Within GGA-PBEsol, Zr₂Si₃C₅ [Imm2] (remark: without LO-TO splitting) is found to have a highest zone-center phonon of 878 cm-1. Within r²SCAN, VPd₂Pt [P4/mmm] (remark: without LO-TO splitting) is found to have a highest zone-center phonon of 214 cm-1. Within GGA-PBEsol, ZrInSn [Cmcm] (remark: without LO-TO splitting) is found to have a highest zone-center phonon of 212 cm-1. ordered MgS₀.₅Te₀.₅ [P3m1] (uniaxially strained by -1% along [0001]) was studied in r²SCAN (remark: without LO-TO splitting), where its highest zone-center phonon equals 371 cm-1. Within r²SCAN, ordered Ga₂Te₁.₅Se₁.₅ [P1] (pressure: 8 GPa) (remark: without LO-TO splitting) is found to have a highest zone-center phonon of 299 cm-1. Experimentally, unstrained RuO2 (rutile, P42/mnm) has a highest zone-centre phonon of 716 cm⁻¹ (single crystal, B2g, highest of Raman-active modes only, Raman scattering). Within HSE06, ruthenia (RuO₂) [P4₂/mnm] (biaxially strained by -2.25% in the (001) plane, cell otherwise fixed) (remark: without LO-TO splitting) is found to have a highest zone-center phonon of 798 cm-1. Within HSE06, Hf2V3Ni [R-3m] (remark: without LO-TO splitting) is found to have a highest zone-center phonon of 297 cm-1. Within MACE-MPA-0 (machine-learned potential), Ta₆WPt [I4/mmm] (remark: without LO-TO splitting) is found to have a highest zone-center phonon of 162 cm-1. orthorhombic tungstia [Pbcn] (uniaxially strained by +1% along [100], zero transverse strain) was studied in CHGNet 0.3.0 (machine-learned potential) (remark: without LO-TO splitting), where its highest zone-center phonon equals 1047 cm-1. Au3Cu [Pm-3m] (+2% biaxial strain in the (110) plane, other dimensions held) was studied in EAM (force field) (remark: without LO-TO splitting), where its highest zone-center phonon equals 153 cm-1. LuInW₂O₈ [P-3m1] was studied in GGA-PBEsol (remark: without LO-TO splitting), where its highest zone-center phonon equals 984 cm-1. Within LDA, chlorine azide (N₃Cl) [Cmc2₁] (remark: without LO-TO splitting) is found to have a highest zone-center phonon of 2261 cm-1. KLi₂F₃ [Immm] ((010) biaxial strain, ε = -1.6%) was studied in PET-MAD-S 1.6 (machine-learned potential) (remark: without LO-TO splitting), where its highest zone-center phonon equals 528 cm-1. ordered Ga₀.₇₅Al₀.₂₅Sb₀.₅P₀.₅ [Cmm2] was studied in r²SCAN (remark: without LO-TO splitting), where its highest zone-center phonon equals 389 cm-1. ZnAl₂HfO₆ [R3] was studied in r2SCAN+D3(BJ)-ATM (remark: without LO-TO splitting), where its highest zone-center phonon equals 723 cm-1. When unstrained Ga2O3 (beta, monoclinic, C2/m) is measured, the highest zone-centre phonon is 767.3 cm⁻¹ (293 K, polarized micro-Raman). Rh2O3(II)-type gallium sesquioxide (uniaxially strained by -1% along [001]) was studied in HSE06 (remark: without LO-TO splitting), where its highest zone-center phonon equals 753 cm-1. Within PET-OMat-S (machine-learned potential), Li₆YLuAs₄ [C2/m] ((100) biaxial strain, ε = +1%) (remark: without LO-TO splitting) is found to have a highest zone-center phonon of 445 cm-1. B2 nickel monoaluminide (strained +6.75% in shear between [001] and [110]) was studied in HSEsol (remark: without LO-TO splitting), where its highest zone-center phonon equals 349 cm-1. Within GGA-PBEsol, YZrAg₂ [Amm2] (remark: without LO-TO splitting) is found to have a highest zone-center phonon of 179 cm-1. Experiment gives unstrained InSe (P-6m2) a highest zone-centre phonon of 226 cm⁻¹ (Raman scattering). Within rVV10, ε-indium(II) selenide (uniaxially strained by +1.5% along [11-20], zero transverse strain) (remark: without LO-TO splitting) is found to have a highest zone-center phonon of 208 cm-1. Within GGA-PBEsol, NiAs-type AlP [P63/mmc] (at 8 GPa) (remark: without LO-TO splitting) is found to have a highest zone-center phonon of 466 cm-1. Ti₃IrAgIn₃ [P-6] was studied in GGA-PBEsol (remark: without LO-TO splitting), where its highest zone-center phonon equals 262 cm-1. SrGa₂Te₄ [Cccm] was studied in HSE06 (remark: without LO-TO splitting), where its highest zone-center phonon equals 241 cm-1. ordered AgIn₀.₅Al₀.₅SSe [P1] was studied in HSE06 (remark: without LO-TO splitting), where its highest zone-center phonon equals 423 cm-1.